{"formula": "MgNiCo3O8", "sg": "R-3m", "xc": "r²SCAN", "remark": "the magnetic order is undecided", "largest local moment [μ_B]": 0.72, "net magnetization [T]": 0.09, "magnitude of the spin polarization at the Fermi level [%]": 100, "energy of the lowest non-ferromagnetic order relative to the ferromagnetic state [meV per magnetic atom]": -21.6}
{"formula": "La3FeO", "sg": "Pm-3m", "xc": "r²SCAN", "heat of formation [eV atom⁻¹]": -1.01}
{"formula": "ScAu2Si2", "sg": "I4/mmm", "xc": "r²SCAN", "K_0 [GPa]": 130}
{"formula": "Rb2HfI6", "sg": "Fm-3m", "xc": "r2SCAN+rVV10", "shear modulus [GPa]": 7, "modulus of elasticity [GPa]": 19}
{"formula": "NbNiP2", "sg": "Pnma", "xc": "r²SCAN", "average volume per atom [A^3/atom]": 13.7, "experiment": "volume = 13.78 Å³/atom (diffraction)"}
{"formula": "nickel orthotellurate", "sg": "R-3", "xc": "r2SCAN+U", "heat of formation [eV atom⁻¹]": -1.22, "experiment": "Ni3TeO6 (R3): formation enthalpy = -1265 kJ/mol (powder, 298 K, transpiration vapour pressure)"}
{"formula": "AcAlCl6", "sg": "Cc", "xc": "r2SCAN+rVV10", "average volume per atom [A^3/atom]": 35.2}
{"formula": "Li2MnCl4", "sg": "I4/mmm", "xc": "PBEsol+DMFT at 600 K", "relative DMFT spectral weight of the magnetic ions at the poorer gap edge (taken as 0 for no gap or a gap set by a wide band) [%]": 49, "mean persistent Mn moment (DMFT) [μ_B]": 4.9}
{"formula": "BaBi2S4", "sg": "R-3m", "xc": "r2SCAN+rVV10", "heat of formation [eV atom⁻¹]": -0.95}
{"formula": "MgBeH4", "sg": "C2221", "xc": "r2SCANh", "net magnetic moment μ [Bohr magnetons per atom]": 0.00}
{"formula": "RbV2SbO8", "sg": "C2/m", "case": "no spin", "xc": "r²SCAN", "calculated energy band gap [eV]": 3.19}
{"formula": "ScWC2", "sg": "P63/mmc", "xc": "PBE", "heat of formation [eV atom⁻¹]": -0.38}
{"formula": "NaB3O5", "sg": "Pc", "xc": "PBE", "average volume per atom [A^3/atom]": 10.6, "experiment": "NaB3O5 (P21/c): volume = 11.12 Å³/atom (diffraction)"}
{"formula": "As2I4·H2O", "sg": "P1", "xc": "r2SCAN+D4", "heat of formation [eV atom⁻¹]": -0.41}
{"formula": "Lu7P3S6", "sg": "P-31m", "xc": "HSE06", "calculated energy band gap [eV]": 1.03}
{"formula": "La4Mg2NiAl3", "sg": "Immm", "xc": "r²SCAN", "heat of formation [eV atom⁻¹]": -0.28}
{"formula": "HgNi2O4", "sg": "I41/a", "xc": "r2SCAN+U", "calculated lowest direct bandgap [eV]": 0.59}
{"formula": "lanthanum tungsten nitride", "sg": "Pna21", "xc": "GW (G0W0@r2SCAN)", "calculated energy band gap [eV]": 1.40, "experiment": "LaWN3 (R3c): band gap = 1.2 eV (powder)"}
{"formula": "Sr3EuS4", "sg": "Pm-3m", "xc": "PBE", "average volume per atom [A^3/atom]": 27.2}
{"formula": "yavapaiite-type BaMo(PO4)2", "xc": "r²SCAN", "density [g/cm^3]": 4.13, "crystal binding energy relative to isolated atoms [eV atom⁻¹]": 5.69}
{"formula": "KSiF5·H2O", "sg": "Cm", "xc": "r2SCAN+rVV10", "average volume per atom [A^3/atom]": 10.8}
{"formula": "Y2BiO3Br3", "sg": "C2/m", "xc": "r2SCAN+rVV10", "net magnetic moment μ [Bohr magnetons per atom]": 0.00}
{"formula": "Ba2BiAt", "sg": "R-3m", "xc": "r²SCAN", "heat of formation [eV atom⁻¹]": -1.50}
{"formula": "TaNi2Be", "sg": "Fm-3m", "xc": "r²SCAN", "heat of formation [eV atom⁻¹]": -0.23}